DFT results

Compound & Symmetry & System & Theory & Remark & Result & experimental value \\
\hline
tetragonal ordered Pd$_{4}$Te$_{0.5}$S$_{0.5}$ & P$\bar{4}$, #81 & - & optB88-vdW & - & density of states N(E) averaged over approximately E$_{F}$ ± 0.2 eV 0.486 states/eV per atom & - \\
trigonal LaNiO$_{6}$I & P312, #149 & - & DFT (PBEsol) & doubtful & m$_{h}$* (harmonic average over directions) 4.468 m_e & - \\
Ca2AuO2Cl & R-3m & -1% biaxial strain in the (0001) plane & DFT (LDA) & doubtful & m$_{h}$* (harmonic average over directions) 6.691 m_e & - \\
monoclinic HgAlInSe$_{2}$Te$_{2}$ & C2, #5 & - & MACE-MPA-0+D3(BJ) (machine-learned potential) & - & compression modulus 33 GPa & - \\
Li2Ba2SbBi & P-6m2 & +3% shear strain between [0001] and [11-20] & hybrid DFT (HSE06) & - & mean nearest-neighbour distance 3.105 Å; shortest Ba nearest-neighbour distance 3.603 Å; first-shell Ba bond distance (max.) 3.731 Å & - \\
orthorhombic Co$_{2}$Rh$_{3}$Al$_{4}$ & Pmmm, #47 & - & PBEsol+DMFT & - & largest lasting magnetic moment of any d shell in the paramagnetic regime 1.802 μB; largest instantaneous d-shell magnetic moment 1.986 μB & - \\
hexagonal TiCr$_{2}$AlC$_{2}$ & P6$_{3}$/mmc, #194 & - & PET-OMat-S (machine-learned potential) & - & lowest zone-center optical phonon frequency (negative if imaginary) 74.22 cm⁻¹ & - \\
cubic VMnFeGa & F$\bar{4}$3m, #216 & +1.2% uniaxial strain parallel to [111] & DFT (r2SCAN) & doubtful & net magnetic moment μ 1.09 μB/atom & unstrained VMnFeGa (alloy, disordered L2_1-type Heusler, Fe/Mn mixed 50:50, Fm-3m): saturation moment per atom = 0.23 μB (5 K, isothermal magnetization) \\
Hf6CuAuAl4 & I4/mmm & - & DFT (PBEsol) & - & compression modulus 125 GPa & - \\
GaAlTe2 & P-6m2 & - & SCAN+rVV10 & - & m$_{h}$* (harmonic average over directions) 0.289 m_e & - \\
trigonal Y$_{3}$As$_{2}$Bi & P$\bar{3}$m1, #164 & ordered P$\bar{3}$m1 structure with 17% unlike-atom pairs & DFT (r2SCAN) & - & crystallographic density D$_{x}$ 6.463 g cm⁻³; mean nearest-neighbour distance 2.965 Å; lattice parameter a 4.209 Å; c-axis lattice parameter 20.95 Å & - \\
orthorhombic MnFe$_{8}$Pt$_{2}$Ni & Pmm2, #25 & - & PET-OMat-S (machine-learned potential) & - & formation energy from the elements -0.04 eV atom⁻¹ & - \\
pyrite-type SiN$_{2}$ & - & (001) plane strained biaxially by -2.4% & PET-OMAD-S+D3(BJ) (machine-learned potential) & - & cell volume per atom 6.9 Å³/atom & - \\
CaMg2CdTe3Se & Fmm2 & - & DFT (r2SCAN) & - & energy relative to the ordered Immm structure 20.39 meV/atom & - \\
Cd6LaSc & P4/mmm & +1.6% biaxial strain in the (001) plane & DFT (r2SCAN) & - & density of states N(E) averaged over approximately E$_{F}$ ± 0.2 eV 0.389 states/eV per atom; strain energy per atom 1.490 meV/atom; direction-averaged in-plane stress σ$_{ip}$ (positive for tension) 0.795 GPa & - \\
La4Sn3 & R-3 & on the lattice of La4Zn3 & PET-OMAD-S (machine-learned potential) & - & single-crystal elastic constant C44 15.85 GPa; Poisson's ratio (Voigt–Reuss–Hill average) 0.377; v$_{L}$ (polycrystal) 3.975 km s⁻¹; transverse sound velocity v$_{t}$ of the polycrystalline aggregate 1.767 km s⁻¹; elastic Debye temperature θ$_{D}$ 201.9 K & - \\
monoclinic InAuAs$_{2}$ & C2/m, #12 & - & PET-OMat-S (machine-learned potential) & - & cell volume per atom 23.3 Å³/atom & - \\
SrPtSbAs & P-1 & - & DFT (r2SCAN) & - & density of states N(E) averaged over approximately E$_{F}$ ± 0.4 eV 0.321 states/eV per atom & - \\
ZnMoF6 & P4/mmm & P4/mmm order with 33% unlike pairs & DFT (LDA) & doubtful: it includes the strain energy of another functional's geometry & energy relative to the ordered Fm$\bar{3}$m structure 151.5 meV/atom & - \\
LaIrSi2 & Cmcm & - & DFT (PBEsol) & - & compression modulus 133 GPa & - \\
orthorhombic BeTl$_{2}$PbTe$_{4}$ & Fmm2, #42 & - & PET-OMat-S (machine-learned potential) & - & cell volume per atom 32.7 Å³/atom & - \\
tetragonal W$_{2}$Co$_{4}$CuNi & P4/nmm, #129 & lattice fixed to that of W$_{2}$Rh$_{4}$CuNi & DFT (PBEsol) & - & net magnetic moment μ 0.06 μB/atom & - \\
beta-tridymite SiO2 & P63/mmc & +2.25% shear strain between [11-20] and [0001] & B1WC & - & calculated band gap 7.20 eV & unstrained SiO2 (quartz, P3121): band gap = 9.0 eV (approximate) \\
tetragonal Ag$_{3}$In$_{2}$Sn$_{2}$ & I4mm, #107 & - & DFT (PBEsol) & - & cell volume per atom 21.5 Å³/atom & - \\
BaLuCuFeO5 & P4mm & +1.5% uniaxial strain along [110], other dimensions held & hybrid DFT (HSE06) & not the ground state & calculated band gap 0.00 eV & - \\
cubic K$_{2}$MnFeC$_{6}$N$_{6}$ & Fm$\bar{3}$m, #225 & - & mBEEF & doubtful: it includes the strain energy of another functional's geometry & formation energy from the elements -0.27 eV atom⁻¹ & - \\
CaScAl6 & P4/mmm & -1.5% biaxial strain in the (001) plane & DFT (r2SCAN) & - & cell volume per atom 17.8 Å³/atom & - \\
monoclinic C$_{6}$H$_{5}$NO$_{3}$ & P2$_{1}$/m, #11 & - & r²SCAN+D3(BJ)-ATM & - & m$_{h}$* (harmonic average over directions) 2.743 m_e & - \\
monoclinic KAsH$_{4}$ & C2, #5 & - & DFT (PBEsol) & - & cell volume per atom 14.4 Å³/atom & - \\
Hf2MoSiC4 & P3m1 & P3m1 order with 40% unlike pairs & DFT (r2SCAN) & - & cell volume per atom 13.6 Å³/atom & - \\
monoclinic MgGaAlS$_{3}$Se & Cc, #9 & - & WC & doubtful: it includes the strain energy of another functional's geometry & energy relative to the ordered P1 structure 36.00 meV/atom & - \\
V8CrMo3 & C2/m & - & hybrid DFT (HSE06) & doubtful: it includes the strain energy of another functional's geometry & formation energy from the elements 0.02 eV atom⁻¹ & - \\